Computed values

[r2SCAN+rVV10] ClO4Ta (P2_1, #4): density = 5.44 g/cm³, energy above competing phases = 228 meV/atom, cohesive energy = 5.16 eV/atom
[r2SCAN+rVV10] AlNaO4Si (P1, #1), spin-restricted: volume = 14 Å³ per atom [expt.: AlNaO4Si (P32): volume = 13.44 Å³/atom (300 K, diffraction)]
[r2SCAN+rVV10] Cl4Cs2I2Te (C2/m, #12): volume = 36 Å³ per atom
[r2SCAN+rVV10] ClIPb (Pnma, #62): mean electron effective mass = 0.43 electron masses
[DFT-r2SCAN] BeF4Ge (P2_1, #4): largest coupling of a longitudinal thickness vibration = 9.5 %, largest longitudinal piezoelectric strain coefficient = 18.3 pC/N, largest longitudinal piezoelectric stress coefficient = 0.64 C/m², largest transverse coefficient e31,f of a clamped film = 0.36 C/m², largest longitudinal piezoelectric voltage coefficient = 217.0 mV m/N, largest harvesting figure e31,f²/ε = 3.1 GPa
[r2SCAN+rVV10] cotunnite-type Cl2Sn: highest vibration at Γ, without the longitudinal shift = 254 cm⁻¹, strongest Raman line between 120 and 400 cm⁻¹ = 202 cm⁻¹, scattering efficiency of the strongest Raman line between 120 and 400 cm⁻¹ = 634.5 10⁻⁹ per cm and steradian, scattering efficiency of all the Raman lines between 120 and 400 cm⁻¹, longitudinal ones aside = 1590.1 10⁻⁹ per cm and steradian, share of the strongest Raman line between 120 and 400 cm⁻¹ in the spectrum's area = 27 %
[DFT-HSE06] scheelite-type O4PbW: formation energy = -1.9 eV per atom [expt.: formation enthalpy = -1122 kJ/mol (298 K)]
[r2SCAN+D4] BrI2Te (C2/m, #12): formation energy = -0.1 eV per atom
[Boltzmann equation in PET-MAD, on a structure that the potential relaxed and DFT didn't] Cs2CuInP2 (Ibam, #72), temperature: 300: mean lattice thermal conductivity at 300 K by the Boltzmann equation in a learned potential = 0.77 W/(m K), lattice thermal conductivity in its best direction at 300 K by the Boltzmann equation in a learned potential = 0.98 W/(m K), lattice thermal conductivity in its worst direction at 300 K by the Boltzmann equation in a learned potential = 0.49 W/(m K), ratio of the best direction's lattice thermal conductivity to the worst's at 300 K by the Boltzmann equation in a learned potential = 2.01, mean lattice thermal conductivity with one isotope of each element at 300 K by the Boltzmann equation in a learned potential = 0.77 W/(m K), mean width of the phonons, as a share of their frequency, at 300 K by the Boltzmann equation in a learned potential = 4.2 %
[DFT-PBE] AuBaLi (P-6m2, #187): volume = 29 Å³ per atom
[linear response in PBEsol] BaPt2Ra3 (P3m1, #156): electron-phonon coupling λ = 0.14
[DFT-r2SCAN] CrHo2O6 (P2_1/m, #11): formation energy = -3.1 eV per atom
[r2SCAN+rVV10] AlNaS2 (I-42d, #122): formation energy = -1.4 eV per atom
[r2SCAN+rVV10] AlKSe2 (C2/c, #15), spin-restricted: density = 3.20 g/cm³, cohesive energy = 3.83 eV/atom
[DFT-PBEsol] AlB2-type B2Y: density = 5.17 g/cm³, states at Fermi level = 0.33 per eV per atom [expt.: density = 5.07 g/cm³ (AlB2 type, calculated from lattice constants, X-ray density)]
[DFT-r2SCAN] Ga6Rh4Sr (P-6m2, #187): mean absorption of a small sphere in water from 700 to 1350 nm = 3.9 μm² per μm³, mean absorption of a small sphere in water from 400 to 700 nm = 19.2 μm² per μm³
[r2SCAN+rVV10, averaged at 300 K] CaLa2Te4 (I-42d, #122): mean hole mass = 0.73 mₑ
[r2SCAN+rVV10] PS4Tl3 (I-43m, #217): formation energy = -0.5 eV per atom
[r2SCAN with spin-orbit coupling] Cl4CsLi2Tl (P-4m2, #115): spin splitting at the valence edge in r2SCAN = 16 meV, spin splitting at the conduction edge in r2SCAN = 2 meV, Rashba coefficient of the conduction edge in r2SCAN = 0.10 eV Å, share of the conduction edge's spins on one axis in r2SCAN = 50 %, overall share of the conduction edge's spins on one axis in r2SCAN = 50 %
[DFT-r2SCAN] cubic antiperovskite Ca3NP: volume = 21 Å³ per atom [expt.: volume = 21.16 Å³/atom (diffraction)]
[DFT-r2SCAN] P2Si3 (C2/m, #12): formation energy = -0.1 eV per atom
[DFT-r2SCAN] MoNbO6Rb (Cc, #9): formation energy = -2.5 eV per atom
[HSE06+D3] BiBr3 (C2/m, #12): theoretical band gap = 3.4 eV
[r2SCAN+U] CoFeO6Tl2 (R3, #146): largest atomic moment = 3.96 μB, magnetisation = 0.53 T, lead of parallel spins over the best other order = 20 meV per magnetic atom
[DFT-PBEsol] Mo2O6Pb (P4/mmm, #123): theoretical band gap = 0.0 eV
[r2SCAN+rVV10] F5PbSb (Imm2, #44): density = 6.29 g/cm³, energy above competing phases = 132 meV/atom, cohesive energy = 3.92 eV/atom
[r2SCAN+rVV10] UVO5 (Pbcm) (remark: the magnetic order is undecided): net magnetic moment = 0.0 μB per atom
[PBEsol, at 300 K with vibrations] LiFe3NiP12 (R-3): volume at 300 K with vibrations by PBEsol = 13.52 Å³ per atom
[DFT-r2SCAN] F4MgSr (Cmc2_1, #36): formation energy = -4.0 eV per atom
[G₀W₀@r2SCAN (with r2SCAN's spin-orbit coupling added)] LuO6SbSr2 (R-3, #148): theoretical least direct gap by G0W0 with spin-orbit coupling = 6.19 eV, theoretical excess of the least direct gap over the band gap by G0W0 with spin-orbit coupling = 0.13 eV
[DFT-r2SCAN] Ba3Pd2Bi2S (Cmcm): root-mean-square Fermi velocity = 4.06 10⁵ m/s, ratio of the middle to the lowest plasma frequency = 1.8
[DFT-r2SCAN] O13Rb2W4 (P2_1/c, #14): density = 6.70 g/cm³, energy above competing phases = -24 meV/atom, cohesive energy = 6.08 eV/atom